Simulation summary

[HSE06] lead silicide Pb3Si5 [Pmm2, no. 25]: V/N = 26.5 Å3/atom
[LDA] intermetallic Ba3La [I4/mmm, no. 139]: V/N = 45.0 Å3/atom
[BLYP] MgCu2SiSeTe3 [Cm], +0.75% biaxial strain in the (001) plane: V/N = 28.9 Å3/atom
[SOGGA] In2Ti4CO [P-3m1, no. 164]: V/N = 14.3 Å3/atom
[r2SCAN+rVV10] Pt2Hf2Se7Te [P3m1, no. 156]: V/N = 24.2 Å3/atom
[PBEsol] cerium copper germanide CeCuGe [P6_3/mmc, no. 194]: V/N = 19.6 Å3/atom; vs measured: volume 20.97 Å³/atom (diffraction)
[r²SCAN] TiCsO6Cl [P312, no. 149]: V/N = 15.4 Å3/atom
[SevenNet-l3i5 (machine-learned potential)] ordered SnSe0.5Te0.5 [Pmmn, no. 59]: V/N = 30.6 Å3/atom
[PET-OMAD-S+D3(BJ) (machine-learned potential)] In2STeSe [Cc, no. 9]: V/N = 27.8 Å3/atom
[PET-MAD-S 1.6 (machine-learned potential)] NaK2H3F6 [C2/m, no. 12]: V/N = 14.9 Å3/atom
[PBEsol] ordered Sn0.5Ge0.5O2 [I-4m2, no. 119], biaxially strained by -0.8% in the (001) plane: V/N = 12.1 Å3/atom
[vdW-DF3-opt2] ZrRb2ClI3Br2 [Cm, no. 8], uniaxial [001] strain of +3%: V/N = 37.2 Å3/atom
[r²SCAN] SnHgPbZnS4 [Pmm2, no. 25]: V/N = 22.9 Å3/atom
[HSE06+D3(BJ)] VTaCSe2 [P3m1], +1.5% biaxial strain in the (11-20) plane: V/N = 15.2 Å3/atom
[PBEsol] intermetallic CoPtCu2 [C2/m, no. 12]: V/N = 12.3 Å3/atom
[HSE06] intermetallic GdAuZn2Ga [I-4m2, no. 119]: V/N = 19.2 Å3/atom
[PBEsol] manganese telluride MnTe [Cmc2_1, no. 36], biaxially strained by -2.4% in the (100) plane: V/N = 28.4 Å3/atom; vs measured: unstrained MnTe (P63/mmc): volume 25.25 Å³/atom (diffraction)
[PET-MAD-S 1.6 (machine-learned potential)] In4As2NP [Cm, no. 8], at a pressure of 1 GPa: V/N = 23.7 Å3/atom
[LDA] cesium mercury lead selenide Cs2HgPbSe4 [I-4, no. 82]: V/N = 34.1 Å3/atom
[PET-MAD-S 1.6 (machine-learned potential)] intermetallic Ba8Cu3Au [C2/m, no. 12]: V/N = 40.5 Å3/atom
[HISS] chalcopyrite BeSiN2 [I-42d]: V/N = 8.2 Å3/atom; vs measured: BeSiN2 (Pna21): volume 8.36 Å³/atom (diffraction)
[WC] zinc tin telluride Zn2SnTe4 [I-4, no. 82]: V/N = 30.6 Å3/atom
[PBEsol] intermetallic ScNi5 [F-43m, no. 216], biaxially strained by +1.6% in the (111) plane: V/N = 12.1 Å3/atom; vs measured: unstrained ScNi5 (P6/mmm): volume 12.34 Å³/atom (diffraction)
[HSE06] calcium niobium boride CaNbB4 [P6/mmm, no. 191]: V/N = 10.4 Å3/atom
[HSE03] intermetallic LaMnFeSn2 [I-4m2, no. 119] (remark: not the ground state): V/N = 23.8 Å3/atom
[PBEsol] intermetallic Nb5Ir [Cmmm, no. 65]: V/N = 16.8 Å3/atom
[r²SCAN] Zn7Se2S4Te [Cm, no. 8]: V/N = 21.6 Å3/atom
[PET-MAD-S 1.6 (machine-learned potential)] silver indium iodide AgInI4 [I-4, no. 82], at a pressure of 3 GPa: V/N = 35.3 Å3/atom
[vdW-DF3-opt1] ZrGe2S5Te [Cm, no. 8]: V/N = 22.6 Å3/atom
[PBEsol] YLu3Zr2P6 [Amm2], -0.75% biaxial strain in the (010) plane: V/N = 19.3 Å3/atom
[r2SCAN+rVV10] ZnCd5O6 [P31m]: V/N = 15.2 Å3/atom
[r²SCAN] YAg4In [F-43m]: V/N = 20.0 Å3/atom